formula & symmetry & system & method & result & expt. \\
\hline
KV2F6 & Fm-3m & - & r2SCAN & ΔEf -3.2 eV atom⁻¹ & - \\
UAu2Cd2 & I4/mmm & - & PBE & maximum magnetic moment on an individual atom 2.58 μB; magnetization 0.00 T; magnitude of the spin polarization at the Fermi level 0.0 %; energy advantage of parallel spin alignment over the best alternative arrangement -11.5 meV per magnetic atom & - \\
MgZr(BO3)2 & R-3 & - & PBE & ΔEf -2.8 eV atom⁻¹ & - \\
HgPdO3 & Cmmm & - & r2SCAN & O p contribution to the DOS at the Fermi level 58 % & - \\
scheelite HfGeO4 & - & - & PBEsol, at 300 K with vibrations & V(300 K) from PBEsol including phonons 10.37 Å3/atom & volume = 10.34 Å³/atom (diffraction) \\
SrBe4O5 & C2 & - & r2SCANh & net magnetization 0.0 μB per atom & - \\
CoIr2S4 & Fd-3m & - & r2SCAN linear response & width of the magnon spectrum calculated by linear response 45 meV; linear-response Curie–Weiss temperature ΘCW -211 K; spin-wave velocity (linear response) 22.7 km s⁻¹ & - \\
Nb4SiN2S & P-6m2 & - & r2SCAN+rVV10 & ΔEf -0.9 eV atom⁻¹ & - \\
FeF4 & P21/c & - & r2SCANh & calculated direct band gap 3.01 eV; density ρ 3.51 g/cm³ & - \\
NaPt2RhO6 & R3 & - & r2SCAN & net magnetization 0.0 μB per atom & - \\
RhPdCd2H & P4/mmm & - & r2SCAN & V/N 14 Å3/atom & - \\
Sr2Mn2PdSb4 & P4mm & - & r2SCAN & energy by which the lowest altermagnetic ordering is favored over its best non-AM competitor 2.5 meV per magnetic atom; mean altermagnetic band splitting 0.027 eV; maximum altermagnetic splitting ΔE_max 0.15 eV; maximum spin polarization of the current over all directions 0.0 % & - \\
TlW2Cl7 & P42/mmc & - & r2SCAN+U+rVV10 & density ρ 5.63 g/cm³; signed distance to the hull of all other phases (positive above) 75 meV atom⁻¹ & - \\
Ag7O8 & Pm-3 & - & r2SCAN & V/N 13 Å3/atom & - \\
BiPdAuO4 & C2/c & - & PBE & net magnetization 0.0 μB per atom & - \\
Ba2Cd(BO3)2 & C2/m & - & r2SCANh & calculated E_gap 4.9 eV & - \\
AgF4 & Fdd2 & - & r2SCAN+rVV10 & ΔEf -0.9 eV atom⁻¹ & - \\
ordered Hf0.7Ti0.3O2 & P-1 & - & HSE06 & ΔEf -3.5 eV atom⁻¹ & - \\
ThCo2Sn2 & P4/nmm & - & r2SCAN & bulk modulus K 106 GPa & - \\
Hf2N2S & P-3m1 & - & PBE & bulk modulus K 165 GPa & - \\
Ba3Be2Si2O9 & C2 & - & PBEsol, fully quasi-harmonic & mean linear thermal expansion coefficient at room temperature (full QHA, PBEsol) 13.7 ppm/K & - \\
HoFe4Ge2 & Pnnm & - & PBE & density ρ 8.76 g/cm³; signed distance to the hull of all other phases (positive above) 1 meV atom⁻¹; density of states at the Fermi level 0.77 per eV per atom & - \\
PbMn2ThO6 & Pmc21 & - & PBE+U & maximum magnetic moment on an individual atom 3.56 μB; magnetization 0.73 T; magnitude of the spin polarization at the Fermi level 100 %; energy advantage of parallel spin alignment over the best alternative arrangement 32 meV per magnetic atom & - \\
Li3PtSn & R3m & - & r2SCAN & density ρ 6.87 g/cm³; signed distance to the hull of all other phases (positive above) 4 meV atom⁻¹; cohesive energy Ec 3.32 eV atom⁻¹; density of states at the Fermi level 0.20 per eV per atom & - \\
Y2BiSe3I3 & Pmmn & - & HSE06 & calculated E_gap 1.6 eV & - \\
Na7V2F11 & C2/m & - & r2SCAN+U & V/N 13 Å3/atom & - \\
Sr2Mg(BO3)2 & C2/m & - & PBE & ΔEf -2.8 eV atom⁻¹ & - \\
MgVSi2O6 & R3 & - & r2SCAN+U & density ρ 4.18 g/cm³; signed distance to the hull of all other phases (positive above) 135 meV atom⁻¹ & - \\
CuTiO3 & Cc & - & r2SCANh & maximum magnetic moment on an individual atom 0.71 μB; magnetization 0.00 T; energy advantage of parallel spin alignment over the best alternative arrangement -7 meV per magnetic atom & - \\
Ga2Ge2Se & I41/amd & - & r2SCAN & density ρ 5.09 g/cm³; signed distance to the hull of all other phases (positive above) 18 meV atom⁻¹; cohesive energy Ec 3.46 eV atom⁻¹; density of states at the Fermi level 0.01 per eV per atom & - \\
Fe4BeB & P4/mcc & - & r2SCAN & density ρ 6.92 g/cm³; signed distance to the hull of all other phases (positive above) 13 meV atom⁻¹; cohesive energy Ec 4.94 eV atom⁻¹; density of states at the Fermi level 0.47 per eV per atom & - \\
FeCo2Be & Fm-3m & transition: Curie & PBE linear response, mean field & Curie temperature TC in the mean-field approximation (linear-response method) 1283 K & - \\